Simulation summary

formula & symmetry & case & functional & remark & result & lab value \\
\hline
Ba3GeS3O2 & Cmm2 & - & GGA-PBEsol & - & calculated band gap 2.49 eV & - \\
Mg₃SnSe₄ & I4̄2m & - & GGA-PBEsol & without LO-TO splitting & top optical phonon 281 cm-1 & - \\
TiRuNiAl & F4̄3m & - & PET-OMAD-S (machine-learned potential) & - & volume 13.0 Å³/atom & - \\
Rh₂PtCoAl₄ & R3̄m & - & PET-OMat-S (machine-learned potential) & - & lowest optical phonon at the zone centre (negative if imaginary) 113.7 cm⁻¹ & - \\
MgO & P4₂/mnm & - & HSE06 & - & calculated smallest direct gap 5.153 eV & MgO (Fm-3m): band gap = 7.8 eV \\
ordered AlAs₀.₂Sb₀.₈ & R3m & at p = 1.5 GPa & GGA-PBEsol & - & volume 27.2 Å³/atom & - \\
V2Fe & Cmcm & - & r²SCAN & without LO-TO splitting & top optical phonon 347 cm-1 & - \\
CdRhNiHg & F4̄3m & - & HSE06 & - & density of states within about 0.2 eV of the Fermi level 0.166 states/eV per atom; mean Fermi velocity 10.27 10⁵ m/s; shear modulus (Hill average) 51.89 GPa; Young's modulus (Hill average) 138.8 GPa; elastic constant C11 178.8 GPa; elastic constant C12 124.0 GPa & - \\
Al4S4TeSe & Cm & - & rVV10 & - & bulk modulus 30 GPa & - \\
Ag2POF5 & Imm2 & - & HSE06 & without LO-TO splitting & top optical phonon 952 cm-1 & - \\
TiW5Al2C4 & P3m1 & - & r²SCAN & - & density of states within about 0.4 eV of the Fermi level 0.577 states/eV per atom & - \\
Nb₆RhNi & Pm3̄ & - & MACE-MPA-0 (machine-learned potential) & - & energy of formation -0.19 eV/atom & - \\